Calculated properties

With GGA-PBEsol, we obtain for TaN in I41md (remark: without LO-TO splitting) a highest-frequency Γ mode without LO–TO splitting of 599 cm⁻¹.
Calculations on VTaN₂ in Imm2, no. 44 with PET-OMat-S (machine-learned potential) (remark: without LO-TO splitting) yield a highest-frequency Γ mode without LO–TO splitting of 646 cm⁻¹.
Measurements on BeSe (F-43m) find a highest zone-centre phonon of 501 cm⁻¹ (film, Raman scattering). Calculations on zinc blende beryllium selenide (at 20 GPa) with GGA-PBEsol (remark: without LO-TO splitting) yield a highest-frequency Γ mode without LO–TO splitting of 645 cm⁻¹.
In experiments on unstrained CdF2 (Fm-3m), the highest zone-centre phonon is 315 cm⁻¹ (300 K, Raman scattering). With GGA-PBEsol, we obtain for fluorite CdF2 in Fm-3m (+2.25% biaxial strain in the (001) plane) (remark: without LO-TO splitting) a highest-frequency Γ mode without LO–TO splitting of 319 cm⁻¹.